Simulation summary

ScTiIr5P2 (P4/mmm) by DFT (PBEsol) -> net spin moment 0.00 μ_B/atom
NaHoTi2O6 (Pm) by r2SCAN meta-GGA (remark: 4f moments left out) -> net spin moment 0.00 μ_B/atom
niobium oxide trichloride (P-421m) by r2SCAN+rVV10 -> net spin moment 0.00 μ_B/atom
Ti2CTe2 (P-3m1) by r2SCAN+rVV10 -> net spin moment 0.00 μ_B/atom
hcp elemental gallium by r2SCAN meta-GGA -> net spin moment 0.00 μ_B/atom
Os2AgAu2Al3 (P4/mmm) by DFT (PBEsol) -> net spin moment 0.00 μ_B/atom
SnNbSe2 (P-6m2) by r2SCAN meta-GGA -> net spin moment 0.00 μ_B/atom
sodium ferrite (Fd-3m) by r2SCAN+U -> net spin moment 0.00 μ_B/atom [observed: NaFeO2 (R-3m): saturation moment per atom 1.25 μB (in a saturating field, pulsed-field magnetization to 25 T)]
magnesium aluminium oxide spinel by HSE06 hybrid DFT -> net spin moment 0.00 μ_B/atom
NaAgF2 (Pmmn) by r2SCAN meta-GGA -> net spin moment 0.00 μ_B/atom
BeAlB2 (Cmcm) by r2SCAN+rVV10 -> net spin moment 0.00 μ_B/atom
PtZnGa (F-43m) by DFT (PBE) -> net spin moment 0.00 μ_B/atom